Simulation summary

Within r²SCAN, the neutral point defect H_i in RbEuAsS3 in No. 14 (cell size N_atoms = 24) is found to have a theoretical maximum gap around the Fermi energy of 1.149 eV and a theoretical HOMO-LUMO energy gap ΔE_HL of 0.000 eV. Experiment gives undoped RbEuAsS3 (P21/c) a band gap of 2.0 eV. Hf3TiPt6 in No. 38 was studied in MACE-MPA-0 (machine-learned potential), where its formation energy per atom equals -1.07 eV/atom. PrSn2 in Cmmm was studied in HSE03, where its net magnetic moment μ equals 0.70 μB/atom. Within r²SCAN, V2Ni8AlGa in No. 2 is found to have a mean atomic volume of 11.2 Å³ per atom. a (10-10)-oriented MnHfSb2 surface in No. 164 (10.3 Å thick film) was studied in r²SCAN (remark: doubtful: it includes the strain energy of another functional's geometry), where its surface energy σ equals 0.89 J/m^2. Mg4Pt2GaGe in P-6m2 was studied in r²SCAN, where its formation energy per atom equals -0.67 eV/atom. The neutral point defect V_Te (next to 1 Ag, 2 Ge and 3 La) in LaAgGeTe3 in No. 11 (cell size N_atoms = 24) was studied in DD-RSH-CAM, where its theoretical maximum gap around the Fermi energy equals 1.072 eV and its theoretical HOMO-LUMO energy gap ΔE_HL equals 1.072 eV. Within HSE06, the (10-10) surface of WRu5 in P-62m (16.3 Å film) is found to have an electron work function of 4.38 eV. Within PBEsol, the point defect Zn_In (16-fold site) in Cu7In6 in No. 166 (substitution level 1/24) is found to have a density of electronic states g(E) within roughly 0.4 eV on either side of the Fermi level of 0.332 states/eV per atom. a (10-10)-oriented In2AlN3 surface in No. 164 (13.6 Å thick film) was studied in PBEsol, where its surface energy σ equals 2.09 J/m^2. Rb substituting for K (6-fold site) in K3ReH6 in Fm-3m (1 in 12) was studied in LAK (remark: doubtful: it includes the strain energy of another functional's geometry), where its substitution energy equals 0.18 eV. a (100)-oriented SrCo2N2 surface in No. 140 (9.0 Å thick film) was studied in r²SCAN, where its electron work function equals 3.36 eV. Within HSEsol+SOC, a thin (001)-oriented layer of Au2Cu3 (approximately 15 Å thick) is found to have a theoretical bandgap of 0.00 eV. a (110)-oriented SrPb2F6 surface in No. 71 (10.1 Å thick film) was studied in mBEEF, where its electron affinity χ equals 2.15 eV. Within PBEsol, a (10-10)-oriented Mg2Ir3Sb surface in No. 164 (15.3 Å thick film) is found to have a surface energy σ of 1.64 J/m^2. a (10-11)-oriented Pd8AuSn6 surface in No. 148 (12.4 Å thick film) was studied in HSE12s, where its electron work function equals 4.55 eV. Within WC, the point defect Sn_Ta in L12 TaRh3 in No. 221 (substitution level 1/8) is found to have a density of electronic states g(E) within roughly 0.4 eV on either side of the Fermi level of 0.672 states/eV per atom. Within PBEsol+DMFT, the point defect F_B in CrB-type NiB (substitution level 1/12) is found to have a largest lasting magnetic moment of any d shell in the paramagnetic regime of 0.062 μ_B and a largest instantaneous d-electron local moment of 1.069 μ_B. InAlBi2 in I-42d was studied in r²SCAN, where its formation energy per atom equals -0.04 eV/atom. Within PBEsol, Ti4ZnN2 in Cmcm is found to have a density of electronic states g(E) within roughly 0.4 eV on either side of the Fermi level of 0.462 states/eV per atom. The (110) surface of ZrAuIn in F-43m (6.8 Å film) was studied in optB88-vdW (remark: doubtful: it includes the strain energy of another functional's geometry), where its surface energy σ equals 1.74 J/m^2. Within revTPSS, Pd2Au7 in No. 162 (remark: doubtful: it includes the strain energy of another functional's geometry) is found to have a formation energy per atom of -0.04 eV/atom. Within HSE06, the point defect Rh_Si in Hf3Si2 in No. 127 (substitution level 1/12) is found to have a density of electronic states g(E) within roughly 0.4 eV on either side of the Fermi level of 0.529 states/eV per atom. a (001)-oriented Nb surface in No. 66 (4.8 Å thick film) was studied in EAM (force field), where its surface energy σ equals 1.67 J/m^2. Measurements on Nb (Im-3m) find a mean surface energy of 2.1 J/m² (high temperature, near melting point). Within PBEsol, a thin (010)-oriented layer of TaW3 (film thickness ~9 Å, {110}-oriented with respect to the parent cubic axes, Nb in place of the outermost Ta) is found to have a density of electronic states g(E) within roughly 0.2 eV on either side of the Fermi level of 0.669 states/eV per atom. a (110)-oriented Pd2Cu2Sn surface in No. 12 (10.1 Å thick film) was studied in PBEsol, where its surface energy σ equals 1.62 J/m^2. ScAsTe in No. 129 was studied in PET-MAD-S 1.6 (machine-learned potential), where its formation energy per atom equals -1.11 eV/atom. The point defect Cu_Mo in A15 Mo3Si in No. 223 (substitution level 1/24) was studied in rVV10, where its density of electronic states g(E) within roughly 0.4 eV on either side of the Fermi level equals 0.522 states/eV per atom. CrRh2 in No. 141 was studied in PET-OMat-S (machine-learned potential), where its incompressibility equals 199 GPa. Within LDA, the point defect Sn_P in BSi2P in No. 122 (substitution level 1/16) (remark: doubtful: it includes the strain energy of another functional's geometry) is found to have a substitution energy of 2.73 eV. Within r²SCAN, Pb6S5Te in No. 10 is found to have a lattice constant a of 7.432 angstrom, a unit-cell edge length b of 4.294 angstrom and a c lattice constant of 10.52 angstrom. Within r2SCAN+rVV10, a (100)-oriented Ru5Rh surface in No. 12 (12.3 Å thick film) is found to have a density of electronic states g(E) within roughly 0.2 eV on either side of the Fermi level of 0.967 states/eV per atom.